MgMnSe$_2$ (P$\bar{4}$m2), under biaxial strain of +1% in the (001) plane
functional: mTASK
m$_h$* (harmonic average over directions): 0.662 m_e
highest spin moment of any atom: 4.635 μ_B

V$_6$C$_3$P (R3)
functional: GFN1-xTB (tight binding)
C44: 59.09 GPa
Poisson's ratio ν$_H$ in the Hill approximation: 0.346
polycrystalline longitudinal elastic wave velocity v$_l$: 6.144 km/s
polycrystalline transverse sound velocity: 2.984 km/s
elastic Debye temperature θ$_D$: 451.0 K

Hf$_2$S$_2$TeSe (Imm2)
functional: DFT (PBEsol)
formation enthalpy: -1.30 eV atom⁻¹

AgBC$_4$P$_4$ (P$\bar{4}$3m)
functional: G0W0+BSE
binding energy of the lowest Q = 0 exciton: 1.650 eV
excitation energy of the lowest-lying bright excitonic state: 4.295 eV
onset of the high-absorption region (α ≥ 10/μm): 4.190 eV
reflectivity at 589 nm: 9.608 %
index of refraction at 589 nm: 1.898

Mg$_3$Hg$_2$STe$_4$ (R3m), +3% strain applied along the [1$\bar{1}$00] axis
functional: WC
mean atomic volume: 32.4 Å³ per atom

ZnSc2SnO6 (R3)
functional: DFT (r2SCAN)
formation enthalpy: -2.79 eV atom⁻¹

Cu$_4$P$_3$S$_4$ (P$\bar{1}$), under biaxial strain of -0.8% in the (001) plane
functional: MACE-MPA-0 (machine-learned potential)
elastic strain energy: 0.434 meV atom⁻¹
mean biaxial stress (tension positive): -0.473 GPa

C$_{16}$H$_{28}$CuN$_2$O$_2$ (C2/c)
functional: Hartree-Fock
highest spin moment of any atom: 0.930 μ_B

C$_3$H$_{20}$N$_4$S$_{10}$ (Fmm2)
functional: PBEsol+D3(BJ)
remark: doubtful: it includes the strain energy of another functional's geometry
formation enthalpy: -0.27 eV atom⁻¹

C5H6O2 (P21/c), at 3 GPa
functional: HSE06+D3(BJ)
mean atomic volume: 7.5 Å³ per atom
experiment: C5H6O2 (P21/c) at ambient pressure: volume 9.14 Å³/atom (163 K, diffraction)

Sc$_4$PtNi$_2$Sn (R$\bar{3}$m), with the lattice vectors of Sc$_4$PtNi$_2$Ga
functional: DFT (r2SCAN)
mean nearest-neighbor separation: 2.723 Å
avg. NN distance at the Sn site (14 neighbors): 2.980 Å

ordered GaTe$_{0.5}$Se$_{0.5}$ (P$\bar{6}$m2)
functional: PET-OMat-S+D3(BJ) (machine-learned potential)
formation enthalpy: -0.41 eV atom⁻¹